Calculated properties

Crystal	Symmetry	Method	Volume [Å³/atom]	observed
CaO (calcium oxide)	-	GGA-PBE	14	volume 13.92 Å³/atom (298 K, diffraction)
marcasite iron disulfide	Pnnm	PET-OMat-S (machine-learned potential)	14	volume 13.61 Å³/atom (diffraction)
chalcopyrite CdGeAs2	I-42d	DFT-LDA	24	-
monoclinic In3GaP2As2	Pm	r²SCAN	26	-